First-principles data

compound; space group; case; method; result; measured
Yb₄Os₇Ge₆; Im-3m, cubic; -; r2SCAN meta-GGA; length of lattice vector a 8.268 Å; a = 8.288 Å (U4Re7Si6 type)
Ag₉Cu; Pmmm, orthorhombic; -; r2SCAN meta-GGA; "length of lattice vector a 2.855 Å; length of lattice vector b 4.021 Å; lattice parameter c 14.58 Å; theoretical density 10.26 g/cc; average nearest-neighbor distance 2.814 Å; smallest interatomic separation 2.714 Å"; -
tantalum metal; P6₃/mmc, hexagonal; substitutional Ti atom (16-fold site), 1 of 36 replaced; r2SCAN meta-GGA; "length of lattice vector a 5.445 Å; lattice parameter c 8.670 Å; mean distance between the dopant and its 16 nearest neighbours 3.200 Å; change in average atomic volume -0.013 %"; -
VPd₅As; P4/mmm, tetragonal; -; r2SCAN meta-GGA; "length of lattice vector a 3.948 Å; lattice parameter c 6.962 Å"; -
Ti₃CrC₄; R-3m, rhombohedral; Ta dopant on a Ti site (site 2 of 2), 1 of 12 replaced; DFT (PBEsol); "length of lattice vector a 3.005 Å; lattice parameter c 29.17 Å; mean distance between the dopant and its 6 nearest neighbours 2.158 Å; change in average atomic volume 0.926 %"; -
K₂PuCl₆; C2/m, monoclinic; -; DFT (PBEsol); "length of lattice vector a 12.62 Å; length of lattice vector b 7.158 Å; lattice parameter c 7.363 Å; theoretical density 3.289 g/cc; average nearest-neighbor distance 2.691 Å; conventional unit-cell parameter β 125.7 deg"; b = 7.611 Å (powder X-ray diffraction, on the paper's own axes)
TiNb₂CN₂; I4/mmm, tetragonal; -; r2SCAN meta-GGA; "length of lattice vector a 3.094 Å; lattice parameter c 13.32 Å; theoretical density 7.128 g/cc; average nearest-neighbor distance 2.126 Å; smallest interatomic separation 2.061 Å"; -
CaPtPdAl2; P4/nmm; -; r2SCAN meta-GGA; "length of lattice vector a 4.335 Å; lattice parameter c 9.980 Å"; -
RuIn₂; P4/mmm, tetragonal; -; r2SCAN meta-GGA; "length of lattice vector a 4.554 Å; lattice parameter c 3.045 Å"; -
CdHgTe2; P3m1; -; r2SCAN meta-GGA; "length of lattice vector a 4.637 Å; lattice parameter c 7.605 Å"; -
MgSnFeF₆; C2, monoclinic; -; r2SCAN meta-GGA; "length of lattice vector a 5.264 Å; length of lattice vector b 9.550 Å; lattice parameter c 5.060 Å"; -
MgTi₂Nb; P4/mmm, tetragonal; -; r2SCAN meta-GGA; "length of lattice vector a 3.310 Å; lattice parameter c 6.801 Å"; -